Benchmark for KMn6(P3O10)(P2O7)2 (P21/m)

### Volume
| source | value | notes |
|---|---|---|
| lab | 11.82 Å³/atom | diffraction |
| r²SCAN+U | 11.91 Å³/atom | calculated |